First-principles data

According to DFT (r2SCAN), the (110) surface of IrNiCu4 (space group P4/mmm) (9.2 Å film) has a calculated VBM–CBM gap of 0.00 eV. At the HSE12 level, a RuCoCu(10-10) slab (space group No. 164) (8.9 Å slab) shows a calculated VBM–CBM gap of 0.00 eV. According to WC, the (110) surface of B2NP (space group Pmc21) (12.5 Å film) has a calculated VBM–CBM gap of 0.96 eV. At the AM05 level, a Pd4AgO8(110) slab (space group No. 12) (15.6 Å slab) shows a calculated VBM–CBM gap of 0.00 eV. At the HISS+SOC level, a KHBr2(100) slab (space group No. 140) (3.6 Å slab) shows a calculated VBM–CBM gap of 6.19 eV. At the HISS level, a hexagonal Gd2O2S(10-11) slab (space group No. 164) (5.9 Å slab) shows a calculated VBM–CBM gap of 1.13 eV. Experiment gives bulk Gd2O2S (P-3m1) an optical gap of 4.6 eV (roughly, at an unstated temperature). According to HSE12s, TaV2Ni (space group No. 40) has a calculated VBM–CBM gap of 0.00 eV. According to sX-LDA, a Cd2HgS2Te(100) slab (space group No. 119) (4.3 Å slab) has a calculated VBM–CBM gap of 1.72 eV. According to MS0, KNaLaNbO5 (space group P4/nmm) has a calculated VBM–CBM gap of 4.16 eV. According to DFT (LDA), a L10 FeNi(110) slab (space group No. 123) (5.2 Å slab) has a calculated VBM–CBM gap of 0.00 eV. According to DFT (r2SCAN), a ZrTi2WN2(010) slab (space group No. 38) (10.4 Å slab) has a calculated VBM–CBM gap of 0.00 eV. According to DFT (PBEsol), a V3Ru5(100) slab (space group No. 55) (5.2 Å slab) has a calculated VBM–CBM gap of 0.00 eV. According to v2-sregTM, a CuSiAsS(11-20) slab (space group No. 160) (7.5 Å slab) has a calculated VBM–CBM gap of 0.58 eV. At the DFT (LDA) level, K2NaP (space group No. 63) shows a calculated VBM–CBM gap of 0.41 eV. According to DFT (PBEsol), a SrMgAg(100) slab (space group No. 129) (9.1 Å slab) has a calculated VBM–CBM gap of 0.00 eV. According to hybrid DFT (HSE06), the (100) surface of Cu8Ge (space group I4/mmm) (7.6 Å film) has a calculated VBM–CBM gap of 0.00 eV. According to DFT (PBEsol), a HfAuAl(10-10) slab (space group No. 189) (17.5 Å slab) has a calculated VBM–CBM gap of 0.00 eV. At the hybrid DFT (HSE06) level, an elpasolite Rb2NaNiF6(110) slab (11.8 Å slab) (remark: doubtful: the result may owe much to the strain of another method's geometry) shows a calculated VBM–CBM gap of 0.83 eV. According to HSE12s, GeSe (space group P63/mmc) has a calculated VBM–CBM gap of 0.00 eV. In the lab, GeSe (Pnma) shows a band gap of 1.2 eV (optical). According to DFT (LDA), a Rh4NiZn(100) slab (space group No. 12) (13.0 Å slab) has a calculated VBM–CBM gap of 0.00 eV. At the DFT (r2SCAN) level, Nb3B4 (space group Immm) shows a calculated VBM–CBM gap of 0.00 eV. As measured, it has a band gap of 0 eV (metallic, no gap). At the TASK level, Sn3Sb6Te11Se (space group Cm) shows a calculated VBM–CBM gap of 0.60 eV. According to DFT (r2SCAN), Sc7Ge2Te2 (space group No. 44) has a calculated VBM–CBM gap of 0.00 eV. According to DFT (PBEsol), a Mn3Fe4(110) slab (space group No. 12) (3.8 Å slab) (remark: doubtful) has a calculated VBM–CBM gap of 0.00 eV.